Simulation summary

Formula; Symmetry; Case; Method; Remark; Result; experiment
SrSnS2; P21/c, No. 14; (010) surface plane, d_slab = 11.7 Å; HSE06@PBE; -; calculated minimum vertical band gap 2.308 eV; -
PdSi; -; (001) film, about 12 Å thick, with Ge for the outermost Si; DFT (PBEsol); -; workfunction 4.5 eV; -
Ga2AlAs3; P3m1; neutral As vacancy (next to 1 Al and 3 Ga), 24-atom cell, from the pure elements; SCAN; doubtful: it includes the strain energy of another functional's geometry; ΔE_f 3.7 eV; -
ordered Sn0.5Ge0.5O2; P2/c, No. 13; V_Ge^{×}, 24-atom host supercell, chemical potentials taken from the elemental phases; r2SCAN+D3(BJ)-ATM; doubtful: it includes the strain energy of another functional's geometry; ΔE_f 12.2 eV; -
BaPCl; Cc, No. 9; (010) surface plane, d_slab = 4.7 Å; LAK; -; electron affinity χ 2.2 eV; -
NbWSi4; C2/m, No. 12; (100) surface plane, d_slab = 12.1 Å; DFT (PBE); -; "mean nearest-neighbor separation 2.585 Å; film thickness (nucleus to nucleus) 10.45 Å; min. internuclear distance 2.537 Å"; -
Li5PCl2; P2/m; neutral Li vacancy (site 1 of 5), 32-atom cell, from the pure elements; r2SCAN+D4; doubtful: it includes the strain energy of another functional's geometry; ΔE_f 2.2 eV; -
Sn2AsPCl2; Pm; -; rVV10; -; volume 30 Å³ per atom; -
Cu2TlSe2; I4/mmm, No. 139; (100) surface plane, d_slab = 7.6 Å; DFT (PBEsol); -; "mean nearest-neighbor separation 2.519 Å; film thickness (nucleus to nucleus) 6.155 Å; min. internuclear distance 2.297 Å"; -
In6SbP3As2; P3m1, No. 156; -; DFT (PBE); doubtful: the cell and its end members may not have kept one structure; mixing energy relative to In3P2As and In3Sb2As in the P3m1 structure 17.94 meV per atom; -
HfTiO4; I-4m2; (100) surface, 5.9 Å film; WC; -; electron affinity χ 4.0 eV; -
Sn5GeSi10; P2; Mg substituting for Sn (site 2 of 4), 1 in 10; SCAN; -; calculated gap between the highest occupied and lowest unoccupied levels 0.000 eV; -
alpha-GeSe; -; 2D sheet, 1-layer-thick film; rev-vdW-DF2; -; VBM depth below vacuum 4.7 eV; GeSe (orthorhombic (GeS-type, Pnma)): ionisation energy = 5.47 eV (photoemission)
chalcostibite CuSbS2; Pnma; (100) surface, 6.0 Å film; r2SCAN+rVV10; -; surface energy per unit area 0.6 J/m2; -
H2MnO2; -; 2D sheet; DFT (PBEsol); -; VBM depth below vacuum 1.7 eV; -
ZnSiN2; R-3m, No. 166; Si_Zn^{×}, 28-atom host supercell, chemical potentials taken from the elemental phases; AM05; doubtful: it includes the strain energy of another functional's geometry; ΔE_f 2.6 eV; -